First-principles data

Hf3O12Sc4 (space group P1) by DFT-r2SCAN → shear modulus 84 GPa, Young's modulus E 221 GPa
Li3La(CN2)3 (space group R3c) by DFT-r2SCAN → density 2.66 g/cm3, decomposition energy (negative if stable) 102 meV atom⁻¹, E_coh 5.37 eV/atom
TaIrSi (space group F-43m) by DFT-r2SCAN → formation energy -0.8 eV/atom
BaC2Ge (space group Cmcm) by DFT-r2SCAN → bulk modulus K 66 GPa
AsK7S2 (space group Imma) by HSE06+D3 → mean atomic volume 32 Å^3/atom
Ba2O(O2) (space group P4/nmm) by DFT-HSE06 → calculated Eg^dir 3.20 eV, calculated SOC-corrected band gap 2.83 eV
Al22CsNi32Te2 (space group P4/mmm) by DFT-r2SCAN → magnetic moment 0.0 Bohr magnetons per atom
HgBe3Se4 (space group I-42m) by r2SCAN+rVV10 → magnetic moment 0.0 Bohr magnetons per atom
Cs2AuH2 (space group I4/mmm) by r2SCAN+rVV10 → smallest principal value of the plasma frequency tensor 1.33 eV, free-carrier plasma frequency along the direction where it is highest 2.05 eV, unscreened plasma frequency along a 2.05 eV, ωp,b 2.05 eV, ωp (E ∥ c) 1.33 eV, root-mean-square Fermi speed ⟨v_F²⟩^(1/2) 3.64 10⁵ m/s
BeCu2GeS4 (space group I-42m) by DFT-r2SCAN → bulk modulus K 89 GPa
tetragonal CuO (space group I4/mmm) by r2SCAN+U+rVV10 → density 6.65 g/cm3 [observed: CuO (tenorite, C2/c): density 6450 kg/m³, or 6.45 g/cm³]
Ag2MgGeSe4 (space group P-42m) by r2SCAN+rVV10 → shear modulus 13 GPa, Young's modulus E 37 GPa
(021)-oriented N3TaTi surface (space group Cmcm) by DFT-PBEsol → surface energy per unit area 1.5 J/m²
LiSi2N3 (space group Cmc21) by DFT (LDA) → bulk modulus K 166 GPa
Mg2O6V2Zr (space group Pnma) by r2SCAN+U → mean atomic volume 11 Å^3/atom
Ge3Nb2Zr3 (space group P6_3/mcm) by DFT-r2SCAN → bulk modulus K 148 GPa
Al8F3Ga7H2K15NO28 (space group P1) by DFT-HSE06 → calculated Eg^dir 4.48 eV, calculated SOC-corrected band gap 4.48 eV, density 3.13 g/cm3, decomposition energy (negative if stable) 28 meV atom⁻¹
YMnGe (space group Pnma) by DFT-r2SCAN → mean atomic volume 20 Å^3/atom [observed: volume 19.69 Å³/atom (diffraction)]
Bi3Te6Y7 (space group P-31m) by r2SCAN+rVV10 → mean surface energy of the equilibrium morphology 0.60 J/m², fraction of the Wulff shape covered by the predominant {hkl} family 70 %, Wulff shape flatness 1.14, elongation ratio of the Wulff shape 1, particle sphericity from the Wulff construction 0.88, formation energy at a particle size of 5 nm -1.303 eV/atom
(001)-oriented AlGe2LiP4 surface (space group I-4) by DFT-r2SCAN (remark: may be polar) → surface energy per unit area 0.8 J/m²
(111)-oriented Cl4K2Mg surface (space group Fd-3m) by r2SCAN+rVV10 → surface energy per unit area 0.3 J/m²
Ba2O6TeZn (space group Fm-3m) by DFT-r2SCAN → bulk modulus K 133 GPa [observed: Ba2O6TeZn (12-layer polytype, R-3m): bulk modulus 108 GPa (powder, synchrotron X-ray diffraction in a diamond anvil cell with neon)]
BiPt2Te3 (space group P-3m1) by DFT-r2SCAN → shear modulus 26 GPa, Young's modulus E 68 GPa
Ba3PS (space group P3m1) by r2SCAN+rVV10 → formation energy -1.5 eV/atom
(100)-oriented FeRu3Te4Zr4 surface (space group P-43m) by r2SCAN+rVV10 → E_vac − E_VBM (semilocal DFT) 3.81 eV, EA (semi-local DFT) 2.60 eV
C3Bi2Se2 (space group C2/m) by DFT-r2SCAN → magnetic moment 0.0 Bohr magnetons per atom
In5Os(BO3)6 (space group P321) by DFT-r2SCAN → mean atomic volume 10 Å^3/atom
(100)-oriented BaHfSe3 surface (space group Pnma) by r2SCAN+rVV10 → VBM depth below vacuum 5.9 eV
PdSeSi (space group Pca2_1), hydrogen in an interstitial position by a hydrogen-like model (on r2SCAN's band mass) (remark: a hydrogen-like estimate) → donor depth below Ec 0.00 eV, ionisation energy of the defect's deepest level with respect to the closer band edge 0.00 eV
BiCa4O6 (space group R3) by r2SCAN+rVV10 → calculated bandgap 1.0 eV
As2Ba4Te (space group I-42d) by r2SCANh → mean atomic volume 37 Å^3/atom
ordered InSb0.25P0.75 (space group I-42m) by r2SCAN+rVV10 → mean atomic volume 28 Å^3/atom